How well do first-principles methods describe C2H6N4S2 (C2/c)?

Volume: calculated: r2SCAN+rVV10 10.76 Å³/atom | expt.: 11.44 Å³/atom (diffraction)